crystal; symmetry; case; theory; remark; result; experiment
ordered SrBr0.75Cl1.25; Pm; +3.6% [100]/[010] shear strain; HSE; -; computed band gap 6.17 eV; -
delafossite CuAlO2; R-3m; -2% biaxial strain in the (11-20) plane; DD-RSH-CAM; -; computed band gap 4.47 eV; -
Cu2Sn; P-3m1; -; MS-PBEl; doubtful: the cell isn't fully relaxed; density of states within about 0.2 eV of the Fermi level 0.318 states/eV per atom; -
InAl2Se3; C2/m; -; DFT-LDA; doubtful: it includes the strain energy of another functional's geometry; formation energy -0.59 eV per atom; -
Ge7C; Amm2; -; PBEsol+D3(BJ); -; volume 19.5 Å³ per atom; -
Ca2Pt3Zn; R-3m; -; TM; -; density of states within about 0.4 eV of the Fermi level 0.374 states/eV per atom; -
AuRhCu2; P4/mmm; -; DFT-LDA; doubtful: it relaxed to a cell whose proportions differ from the given one's by over 8%; volume 13.0 Å³ per atom; -
SrCuH3; Cmc2_1; at p = 2.5 GPa; GGA-PBEsol; without LO-TO splitting; highest zone-center phonon 1588 cm⁻¹; -
Li2SrTe2; P-3m1; -; WC; -; volume 28.3 Å³ per atom; -
HgAl4As4Se; R3m; -; r²SCAN; -; formation energy -0.57 eV per atom; -
Si2S3O; C2; -; GGA-PBEsol; -; static dielectric constant 7.0; -
hexagonal CdSe; -; (10-10) in-plane biaxial strain of -1%; GGA-PBEsol; -; "lowest optical phonon at the zone centre (negative if imaginary) 27.47 cm⁻¹; mean lattice thermal conductivity at 300 K 6.800 W/(m K); lattice thermal conductivity across the c axis at 300 K 6.574 W/(m K); lattice thermal conductivity along the c axis at 300 K 7.253 W/(m K); mean lattice thermal conductivity at 300 K with a single isotope of each element 6.985 W/(m K)"; "unstrained CdSe (P63mc): thermal conductivity 7.498 W/(m K) (295 K, photopyroelectric diffusivity and effusivity); unstrained CdSe (hexagonal, point group 6mm, P63mc): thermal conductivity 6.2 W/(m K) (single crystal, in the basal plane, 293 K), thermal conductivity 6.9 W/(m K) (single crystal, along c, 293 K)"